First-principles data

At the PBE+U level, delafossite silver aluminate (space group R3̄m) shows a volume of 11.4 Å³ per atom. When AgAlO2 (P63/mmc) is measured, the volume is 11.09 Å³/atom (diffraction).